CaO$_{6}$SeTi (P312) by TASK → directionally averaged hole effective mass (harmonic mean) 5.277 mₑ
Ag$_{3}$Co$_{4}$ (I4/mmm) by EAM (force field) → lowest zone-centre optic mode frequency (negative when imaginary) 66.54 1/cm
ThCuPO (P4/nmm), +1% biaxial strain in the (110) plane by r²SCAN → unit-cell parameter a 3.898 Å, lattice parameter c 8.389 Å, ρ$_{calc}$ 8.929 g/cm^3, mean NN distance 2.400 Å, smallest first-neighbour distance of phosphorus 2.406 Å, maximum first-shell P–neighbour separation r$_{max}$ 2.406 Å; vs measured: unstrained ThCuPO (P4/nmm): a = 3.894 Å
As$_{3}$In$_{7}$P$_{3}$Sb (Imm2), strained +3.38% in shear between [100] and [001] by GW (G0W0@r²SCAN) → calculated smallest valence-to-conduction band gap at the same k-point 0.365 eV
Au$_{2}$P$_{2}$Sr (I4/mmm) by r²SCAN → atomic volume 20.1 Å^3/atom
AuCl$_{3}$ (auric chloride) (P2$_{1}$/c), P = 0.5 GPa by HSE06+D3 → atomic volume 27.0 Å^3/atom; vs measured: AuCl3 (P21/c) at ambient pressure: volume = 26.81 Å³/atom (diffraction)
Al$_{3}$Mg$_{2}$Rh (R$\bar{3}$m), P = 10 GPa by MVS → DOS within ~0.2 eV of E$_{F}$ 0.278 states/eV per atom
Sc4SeTe2 (R-3m), +0.5% biaxial strain in the (11-20) plane by GGA-PBEsol → unit-cell parameter a 3.833 Å, lattice parameter c 39.21 Å, ρ$_{calc}$ 5.155 g/cm^3, mean NN distance 2.813 Å, smallest first-neighbour distance of selenium 2.681 Å, maximum first-shell Se–neighbour separation r$_{max}$ 2.689 Å